First-principles data

Compound & Symmetry & Case & Theory & Remark & Result & experimental value \\
\hline
Cd2TeS & P-4m2 & - & PBEsol+D3(BJ) & - & K$_0$ 54 GPa & - \\
ordered In$_{0.5}$Al$_{0.5}$P$_{0.75}$As$_{0.25}$ & Cm & - & PW91 & - & computed energy gap 1.02 eV & - \\
3R-CuRhO$_2$ & - & (10$\bar{1}$0) surface, thickness t = 5.4 Å & PW91 & - & surface energy γ 1.58 J/m² & - \\
CoAgAs$_2$ & P$\bar{3}$m1 & (11$\bar{2}$0) surface, thickness t = 3.8 Å & DFT-PBE & - & surface energy γ 0.51 J/m² & - \\
cubic BaCl2 & Fm-3m & - & DFT-PBEsol & - & volume 31.4 Å3/atom & volume = 32.95 Å³/atom (diffraction) \\
MoVS4 & P-6m2 & Br substituting for S (next to 3 V), 1 in 16 & DFT (LDA) & - & density of electronic states g(E) within roughly 0.4 eV on either side of the Fermi level 0.309 states/eV per atom; total spin moment m$_s$ of the cell 0.001 μ_B; highest spin magnetic moment among all atomic sites 0.001 μ_B & - \\
Zn2Sn2AsP3 & C2 & - & MACE-MPA-0+D3(BJ) (machine-learned potential) & - & K$_0$ 77 GPa & - \\
ordered TiAl$_{0.5}$Ga$_{0.5}$O$_3$ & R3 & - & LAK & - & net spin moment 0.20 μB/atom & - \\
ordered InP$_{0.2}$As$_{0.8}$ & Cm & zinc-for-indium substitution (site 1 of 5), 6.67% Zn doping & DFT-r2SCAN & - & lattice parameter along the a axis 14.16 Å; lattice parameter b 4.268 Å; unit-cell edge length c 10.43 Å; avg. dopant–NN distance (4 neighbors) 2.450 Å; relative variation of the volume per atom -1.899 % & - \\
BeSnP$_2$ & - & thin (110)-oriented layer, thickness: approx. 10 Å, indexing: ordered cell, substitution: Sb for outermost P & DFT-r2SCAN & - & computed E$_g$ (direct) 0.760 eV & - \\
RuIr & P$\bar{6}$m2 & - & DFT-PBE & - & volume 14.1 Å3/atom & - \\
NbO2 & C2/m & (100) surface, 18.4 Å film & DFT-PBEsol & - & work function Φ 2.85 eV & - \\
Ge$_2$Si & P3m1 & neutral germanium-on-silicon antisite defect (site 2 of 4), 36-atom supercell, Si-rich conditions & DFT (LDA) & doubtful: it includes the strain energy of another functional's geometry & formation energy -0.08 eV & - \\
orthorhombic CuS & Cmcm & - & DFT-PBE & - & volume 17.2 Å3/atom & volume = 16.71 Å³/atom (8 K, diffraction) \\
Al$_2$B$_3$N$_5$ & C2 & (100) surface, thickness t = 9.4 Å & HSE06@PBE & - & E$_{vac}$ − E$_{VBM}$ 6.52 eV & - \\
Bi$_2$Te$_3$ & R$\bar{3}$m & nanosheet, 1-layer-thick film & vdW-DF-C09 & - & conduction band minimum below the vacuum level 4.30 eV & Bi2Te3 (R-3m): electron affinity = 5.2 eV \\
Co$_3$NiSi$_8$ & Pm$\bar{3}$m & tin-for-silicon substitution, 1/16 substitution & DFT (LDA) & - & density of electronic states g(E) within roughly 0.4 eV on either side of the Fermi level 0.256 states/eV per atom & - \\
RuCoNiAl & F$\bar{4}$3m & (110) surface, thickness t = 6.1 Å & DFT-PBEsol & - & surface energy γ 2.41 J/m² & - \\
chalcopyrite AgGaS$_2$ & I$\bar{4}$2d & (110) surface, thickness t = 8.0 Å & DFT (LDA) & - & E$_{vac}$ − E$_{VBM}$ 6.16 eV & - \\
SrAu2Ge2 & Fmmm & - & DFT-PBEsol & - & volume 21.0 Å3/atom & SrAu2Ge2 (I4/mmm): volume = 21.05 Å³/atom (diffraction) \\
WMoTe4 & C2/m & sheet, 1 layer & rev-vdW-DF2 & - & formation energy per atom -0.07 eV per atom & - \\
Li$_2$VO$_2$F & C2/m & - & r2SCAN+D3(BJ) & - & computed energy gap 0.00 eV & - \\
MoSTe & P$\bar{3}$m1 & nanosheet, layer count 2 & HSE06@PBE & - & conduction band minimum below the vacuum level 4.70 eV & - \\
face-centered cubic Ti & - & (110) surface, thickness t = 12.9 Å & DFT-r2SCAN & - & computed energy gap 0.00 eV & bulk Ti (P63/mmc): band gap = 0 eV (a metal, no gap) \\
WAs$_2$ & C2/m & (110) surface, thickness t = 12.4 Å & DFT-r2SCAN & - & density of electronic states g(E) within roughly 0.2 eV on either side of the Fermi level 0.522 states/eV per atom & - \\
Ba$_2$TiNbO$_6$ & P4/mmm & - & DFT-r2SCAN & - & formation energy per atom -3.28 eV per atom & - \\
olivine LiFeAsO$_4$ & Pnma & - & DFT-HSE06 & not the ground state & net spin moment 0.57 μB/atom & - \\
W3GeSi5 & Fmm2 & (100) surface, 6.8 Å film & DFT-PBEsol & - & mean NN distance 2.532 Å; slab thickness d between the centres of the outermost atoms 5.034 Å; shortest interatomic contact 2.486 Å & - \\
PdHg & - & (110) film, about 11 Å thick, with Fe for the outermost Hg & DFT-PBE & - & spin polarization near the Fermi level -73.76 %; highest spin magnetic moment among all atomic sites 3.392 μ_B & - \\
ordered TiW$_{0.5}$Mo$_{0.5}$Te$_4$ & P3m1 & - & DFT (LDA) & - & density of electronic states g(E) within roughly 0.4 eV on either side of the Fermi level 0.446 states/eV per atom & - \\
hexagonal MoP & - & (11$\bar{2}$0) surface, thickness t = 11.2 Å & DFT-PBEsol & - & work function Φ 4.63 eV & - \\
FeCu & P4/mmm & (110) surface, 8.7 Å film & DFT-PBEsol & - & net spin moment 1.38 μB/atom & - \\